First-principles data

Lu2InBiO6 (R3) was studied in DFT-r2SCAN (remark: doubtful: two programs disagree under PBEsol), where its lattice parameter c equals 15.00 Å. tetragonal AlMg₂NaS₄ (I4̄2m) (biaxially strained by -2.4% in the (100) plane) was studied in DFT-r2SCAN, where its lattice parameter c equals 9.907 Å, its density ρ equals 2.126 g/cm3, its nearest-neighbor distance averaged over all atoms equals 2.350 Å, its shortest Mg–neighbor distance in the first coordination shell equals 2.444 Å, its longest center-to-vertex distance in the Mg coordination polyhedron equals 2.460 Å and its strain perpendicular to the (100) plane equals 2.487 %. hexagonal AlCdB₄ (P6/mmm) was studied in DFT-r2SCAN (remark: doubtful), where its lattice parameter c equals 7.248 Å and its average Cd-site bond length (12 nearest neighbors) equals 2.737 Å. tetragonal AuTiZr₂ (P4/mmm) (biaxially strained by +1.6% in the (100) plane) was studied in DFT-r2SCAN, where its lattice parameter c equals 8.210 Å, its density ρ equals 8.711 g/cm3, its nearest-neighbor distance averaged over all atoms equals 3.022 Å, its shortest Au–neighbor distance in the first coordination shell equals 3.015 Å, its longest center-to-vertex distance in the Au coordination polyhedron equals 3.200 Å and its strain perpendicular to the (100) plane equals -1.584 %. Within DFT-r2SCAN, tetragonal BeBa₂N₂ (I4/mmm) (-0.75% strain applied along the [100] axis) is found to have a lattice parameter c of 12.16 Å, a density ρ of 5.083 g/cm3, a nearest-neighbor distance averaged over all atoms of 2.010 Å, a shortest N–neighbor distance in the first coordination shell of 1.543 Å, a longest center-to-vertex distance in the N coordination polyhedron of 1.543 Å and a mean transverse strain ε_trans of 0.166 %. Within DFT-r2SCAN, tetragonal ZrKCs₂OH₅ (I4mm) (-1% strain applied along the [100] axis) is found to have a lattice parameter c of 9.581 Å, a density ρ of 3.364 g/cm3, a nearest-neighbor distance averaged over all atoms of 2.313 Å, a shortest Cs–neighbor distance in the first coordination shell of 3.229 Å, a longest center-to-vertex distance in the Cs coordination polyhedron of 3.472 Å and a mean transverse strain ε_trans of 0.253 %. tetragonal Nd₂PSb (P4/mmm) was studied in DFT-PBEsol (remark: not the ground state; doubtful), where its lattice parameter c equals 6.073 Å and its average Nd-site bond length (6 nearest neighbors) equals 3.030 Å. Ti3Pt4 (I4/mmm) (-0.8% uniaxial strain along [100]) was studied in DFT-r2SCAN, where its lattice parameter c equals 19.94 Å, its density ρ equals 13.79 g/cm3, its nearest-neighbor distance averaged over all atoms equals 2.633 Å, its shortest Ti–neighbor distance in the first coordination shell equals 2.577 Å, its longest center-to-vertex distance in the Ti coordination polyhedron equals 3.364 Å and its mean transverse strain ε_trans equals 0.337 %. Within DFT-r2SCAN, trigonal NaKTeBr₆ (P312) (+0.5% strain applied along the [112̄0] axis) is found to have a lattice parameter c of 7.007 Å, a density ρ of 3.370 g/cm3, a nearest-neighbor distance averaged over all atoms of 2.816 Å, a shortest Br–neighbor distance in the first coordination shell of 2.728 Å, a longest center-to-vertex distance in the Br coordination polyhedron of 3.310 Å and a mean transverse strain ε_trans of -0.207 %. Within DFT-PBEsol, tetragonal FeO₂ (P4₂nm) (+1.6% strain applied along the [100] axis) is found to have a lattice parameter c of 2.813 Å, a density ρ of 5.617 g/cm3, a nearest-neighbor distance averaged over all atoms of 1.829 Å, a shortest O–neighbor distance in the first coordination shell of 1.829 Å, a longest center-to-vertex distance in the O coordination polyhedron of 1.863 Å and a mean transverse strain ε_trans of -0.720 %. hexagonal GaNiTi (P6̄2m) (biaxially strained by +1% in the (101̄0) plane) was studied in DFT-r2SCAN, where its lattice parameter c equals 3.149 Å, its density ρ equals 7.082 g/cm3, its nearest-neighbor distance averaged over all atoms equals 2.486 Å, its shortest Ga–neighbor distance in the first coordination shell equals 2.411 Å, its longest center-to-vertex distance in the Ga coordination polyhedron equals 2.496 Å and its strain perpendicular to the (101̄0) plane equals -0.838 %. Measurements on unstrained GaNiTi (P-62m) find a = 6.798, c = 3.167 Å (diffraction). Within DFT-HSE06, tetragonal SnGeS₄ (I4̄) (biaxially strained by +4.5% in the (100) plane) is found to have a lattice parameter c of 9.815 Å, a density ρ of 3.054 g/cm3, a nearest-neighbor distance averaged over all atoms of 2.261 Å, a shortest S–neighbor distance in the first coordination shell of 2.224 Å and a longest center-to-vertex distance in the S coordination polyhedron of 2.430 Å. tetragonal CuGdOSe (P4/nmm) (+2.25% strain applied along the [100] axis) was studied in DFT-PBEsol, where its lattice parameter c equals 8.476 Å, its density ρ equals 8.075 g/cm3, its nearest-neighbor distance averaged over all atoms equals 2.360 Å, its shortest Se–neighbor distance in the first coordination shell equals 2.472 Å, its longest center-to-vertex distance in the Se coordination polyhedron equals 2.486 Å and its mean transverse strain ε_trans equals -0.675 %. Measurements on unstrained CuGdOSe (P4/nmm) find c = 8.707 Å. Within DFT-r2SCAN, TiNb2Mn3 (P4/mmm) (+0.5% uniaxial strain along [100]) is found to have a lattice parameter c of 9.049 Å, a density ρ of 7.938 g/cm3, a nearest-neighbor distance averaged over all atoms of 2.616 Å, a shortest Mn–neighbor distance in the first coordination shell of 2.609 Å, a longest center-to-vertex distance in the Mn coordination polyhedron of 2.642 Å and a mean transverse strain ε_trans of -0.103 %. Within DFT-r2SCAN, tetragonal Zn₄FeMn (P4/mmm) (+1.6% strain applied along the [100] axis) is found to have a lattice parameter c of 10.99 Å, a density ρ of 7.525 g/cm3, a nearest-neighbor distance averaged over all atoms of 2.651 Å, a shortest Mn–neighbor distance in the first coordination shell of 2.697 Å, a longest center-to-vertex distance in the Mn coordination polyhedron of 2.754 Å and a mean transverse strain ε_trans of -0.499 %. trigonal Cu₃NaSe₂ (P3̄m1) was studied in DFT-r2SCAN (remark: doubtful: two programs disagree under PBEsol), where its lattice parameter c equals 6.116 Å. hexagonal CdSe (biaxially strained by +1% in the (101̄0) plane) was studied in DFT-r2SCAN, where its lattice parameter c equals 7.149 Å, its density ρ equals 5.457 g/cm3, its nearest-neighbor distance averaged over all atoms equals 2.659 Å, its shortest Cd–neighbor distance in the first coordination shell equals 2.659 Å, its longest center-to-vertex distance in the Cd coordination polyhedron equals 2.672 Å and its strain perpendicular to the (101̄0) plane equals -1.117 %. In experiments on unstrained CdSe (hexagonal, P63mc), a = 4.3, c = 7.02 Å (single crystal) and the density is 5.67 g/cm³. stannite SnHgCu₂S₄ (-2.4% strain applied along the [100] axis) was studied in DFT-r2SCAN, where its lattice parameter c equals 11.04 Å, its density ρ equals 5.618 g/cm3, its nearest-neighbor distance averaged over all atoms equals 2.353 Å, its shortest S–neighbor distance in the first coordination shell equals 2.303 Å, its longest center-to-vertex distance in the S coordination polyhedron equals 2.565 Å and its mean transverse strain ε_trans equals 0.990 %. Measurements on unstrained SnHgCu2S4 (tetragonal, I-42m) find a density of 5.66 g/cm³ (from X-ray cell). Measurements on unstrained SnHgCu2S4 (velikite, stannite type, I-42m) find a = 5.554, c = 10.911 Å. rhombohedral SrCO₃ (R3m) (biaxially strained by -1.5% in the (112̄0) plane) was studied in DFT-HSE06, where its lattice parameter c equals 8.489 Å, its density ρ equals 3.815 g/cm3, its nearest-neighbor distance averaged over all atoms equals 1.531 Å, its shortest Sr–neighbor distance in the first coordination shell equals 2.525 Å, its longest center-to-vertex distance in the Sr coordination polyhedron equals 2.751 Å and its strain perpendicular to the (112̄0) plane equals 0.834 %. Measurements on unstrained SrCO3 (Pnma) find a density of 3.7 g/cm³ (288 to 298 K). Within DFT-r2SCAN, rhombohedral SnHfPb₂O₆ (R3) (remark: doubtful: two programs disagree under PBEsol) is found to have a lattice parameter c of 20.25 Å. Within DFT-r2SCAN, tetragonal ZrO₂ (+2% strain applied along the [100] axis) is found to have a lattice parameter c of 5.218 Å, a density ρ of 5.990 g/cm3, a nearest-neighbor distance averaged over all atoms of 2.076 Å, a shortest Zr–neighbor distance in the first coordination shell of 2.066 Å, a longest center-to-vertex distance in the Zr coordination polyhedron of 2.097 Å and a mean transverse strain ε_trans of -0.640 %. Experimentally, unstrained ZrO2 (tetragonal, P42/nmc) has a = 3.599, c = 5.193 Å (powder, XRD Le Bail refinement) and a density of 6.1 g/cm³ (theoretical density). Within DFT-r2SCAN, BaNi3 (R-3m) (remark: doubtful) is found to have a lattice parameter c of 15.95 Å, a shortest Ba–neighbor distance in the first coordination shell of 2.872 Å and a longest center-to-vertex distance in the Ba coordination polyhedron of 2.872 Å. tetragonal Ta₂Se (P4/nmm) (+0.8% strain applied along the [100] axis) was studied in r2SCAN+D3(BJ), where its lattice parameter c equals 9.890 Å, its density ρ equals 13.03 g/cm3, its nearest-neighbor distance averaged over all atoms equals 2.720 Å, its shortest Ta–neighbor distance in the first coordination shell equals 2.668 Å, its longest center-to-vertex distance in the Ta coordination polyhedron equals 3.390 Å and its mean transverse strain ε_trans equals -0.259 %. When unstrained Ta2Se (P4/nmm) is measured, a = 3.375, c = 9.832 Å (diffraction). rhombohedral IrLiSe₂ (R3̄m) (biaxially strained by -3% in the (112̄0) plane) was studied in DFT-r2SCAN, where its lattice parameter c equals 17.66 Å, its density ρ equals 8.302 g/cm3, its nearest-neighbor distance averaged over all atoms equals 2.534 Å, its shortest Li–neighbor distance in the first coordination shell equals 2.669 Å, its longest center-to-vertex distance in the Li coordination polyhedron equals 2.767 Å and its strain perpendicular to the (112̄0) plane equals 1.826 %.